GGA-PBE gives Zr8CN7 in No. 12 (+1.2% strain applied along the [100] axis) a unit-cell parameter a of 21.29 Å, a unit cell dimension b of 3.300 Å, a unit-cell parameter c of 5.633 Å, a ρ of 7.078 g/cm³, an average nearest-neighbor distance of 2.294 Å and a minimum first-shell coordination distance d_min of Zr of 2.288 Å.
GGA-PBEsol predicts that 4H-SiC in P63mc (+4.5% biaxial strain in the (0001) plane, other dimensions held) has a lowest Γ-point phonon frequency excluding acoustic modes (imaginary reported as negative) of 187.6 cm-1 and an average high-frequency dielectric constant of 7.496. In experiments on unstrained SiC (4H, P63mc), the electronic permittivity is 6.78 (along c).
PBE+U gives Co3DyO6 in No. 65 a volume of 11.2 Å^3/atom.
GFN1-xTB (tight binding) predicts that InP has a volume of 26.7 Å^3/atom. In the lab, it shows a volume of 25.41 Å³/atom (diffraction).
rSCAN predicts that HgCaAs in No. 194 (remark: doubtful: it includes the strain energy of another functional's geometry) has an E_f of -0.59 eV/atom.
GGA-PBEsol predicts that Ga2ScBN4 in No. 156 (same cell size and shape as ScAl2BN4) has a calculated band-gap energy of 2.18 eV.
GGA-PBEsol gives L12 NiFe3 in No. 221 a ρ of 8.918 g/cm³, an average nearest-neighbor distance of 2.460 Å, a unit-cell parameter a of 3.479 Å and a ⟨dNN⟩ (Ni site, 12-fold coordination) of 2.460 Å.
GGA-PBEsol predicts that AgCo2Sn in Pmm2 has a volume of 14.3 Å^3/atom.
GGA-PBE predicts that WC-type WN (ε_biax = +3% in the (0001) plane) has a volume of 10.8 Å^3/atom. Experiment gives unstrained WN (P-6m2) a volume of 10.23 Å³/atom (diffraction).
SCAN gives ZnSe a volume of 22.4 Å^3/atom. Experiment gives it a volume of 22.55 Å³/atom (diffraction).
GGA-PBEsol gives ordered In0.5Ga0.5Te in No. 23 (ε_biax = +2.4% in the (001) plane, all other strains zero) an average nearest-neighbor distance of 2.884 Å, a minimum first-shell coordination distance d_min of In of 2.825 Å and a distance from In to its farthest first-shell neighbor of 3.549 Å.
SevenNet-0 (machine-learned potential) gives MoHf2CN2 in No. 164 (remark: without LO-TO splitting) an ω_max(Γ) of 536 cm-1.
WC gives a nanosheet of BiSbSe3 (in-plane εxx = εyy = +1.2%) a calculated direct band gap of 0.773 eV.
MACE-MPA-0 (machine-learned potential) predicts that InFeBi2O6 in No. 146 has a C44 of 35.00 GPa, a νH of 0.325, a longitudinal wave velocity of the polycrystalline aggregate of 4.226 km s⁻¹, an isotropic aggregate VS of 2.151 km s⁻¹ and a ΘD (elastic) of 297.4 K.
PET-MAD-S 1.6 (machine-learned potential) predicts that TlLa3 in No. 221 (ε_biax = +1% in the (001) plane) has a strain energy per atom of 0.156 meV per atom and a direction-averaged in-plane stress σip (positive for tension) of 0.166 GPa.
GW (G0W0 from PBEsol) gives Al2GaScN4 in No. 6 a calculated band-gap energy of 4.26 eV.
GGA-PBEsol gives Pb2SSe in Fd-3m a volume of 27.0 Å^3/atom.
GGA-PBEsol predicts that Al3P2As in No. 44 (-0.75% strain applied along the [001] axis) has a static εr of 10.9.
GGA-PBEsol gives hcp Pd (ε_biax = +2% in the (10-10) plane, all other strains zero) an average nearest-neighbor distance of 2.733 Å, a minimum first-shell coordination distance d_min of Pd of 2.733 Å and a distance from Pd to its farthest first-shell neighbor of 2.830 Å.
GGA-PBE gives a sheet of Sc2Se3 an IP of 5.94 eV.
GGA-PBE gives PdCoB in No. 69 (same cell size and shape as CoNiB) a magnetization M of 0.14 μB/atom.
GGA-PBE gives Zr2SrBaO6 in No. 38 (ε_biax = +2.4% in the (100) plane) a unit-cell parameter a of 8.296 Å, a unit cell dimension b of 6.088 Å, a unit-cell parameter c of 6.100 Å, a ρ of 5.426 g/cm³, an average nearest-neighbor distance of 2.211 Å and a minimum first-shell coordination distance d_min of O of 2.062 Å.
GGA-PBE gives AlInCo4Fe2 in No. 166 a volume of 12.5 Å^3/atom.
GGA-PBEsol predicts that Mn2AsBr in No. 160 has a magnetization M of 0.00 μB/atom.